DFT results

[r²SCAN] Ta2Ti2SiB6 [P-6m2]: volume = 10 Å³/atom
[r2SCAN+rVV10] Rb3(SH)2(SeH) [P21/c]: volume = 26 Å³/atom
[r2SCAN+rVV10] Ga4Zn3HgAs4Te4 [Pm]: volume = 26 Å³/atom
[r²SCAN] Mo3ZrN3 [P4mm]: volume = 12 Å³/atom
[r²SCAN] Al3CuO6 [Cm]: volume = 10 Å³/atom
[r²SCAN] NiLu2Sb2 [P-4m2]: volume = 23 Å³/atom
[r²SCAN] NiSr2O4 [I4/mmm]: volume = 13 Å³/atom
[r²SCAN] Rb2GeBr4 [Pnma]: volume = 37 Å³/atom
[r²SCAN] Zn6IrRu [Fm-3m]: volume = 13 Å³/atom
[r2SCAN+rVV10] ZnMg2O3 [C2/m]: volume = 9 Å³/atom
[r2SCAN+rVV10] Cs2Sc4O7 [Cmc21]: volume = 15 Å³/atom
[HSE06] Mo3Sr2O8 [R3m]: volume = 13 Å³/atom
[r²SCAN] Ti4AlGeSi6 [P-1]: volume = 14 Å³/atom
[r2SCAN+U] NiAs-type MgO: volume = 9 Å³/atom; vs experiment: MgO (Fm-3m): volume = 9.35 Å³/atom (300 K, diffraction)
[r2SCAN+rVV10] Ge17Se2 [P-3m1]: volume = 23 Å³/atom
[r2SCAN+rVV10] HgTbCsSe3 [Cmcm]: volume = 31 Å³/atom
[r2SCAN+rVV10] Nb2TaSb [P4/nmm]: volume = 19 Å³/atom
[r²SCAN] GaZn8Ge7N16 [P1]: volume = 11 Å³/atom
[r²SCAN] BePt8 [I4/mmm]: volume = 15 Å³/atom
[r2SCAN+U] Nb2Ti3O10 [P42/mnm]: volume = 11 Å³/atom
[r²SCAN] Rb2Cu5Te5 [Cmcm]: volume = 27 Å³/atom
[r²SCAN] Hf8PdGe4Te8 [P3m1]: volume = 26 Å³/atom
[r2SCAN+rVV10] Sc21CsTe32 [C2/m]: volume = 34 Å³/atom
[r²SCAN] ZrSc2N3 [P63/mmc]: volume = 12 Å³/atom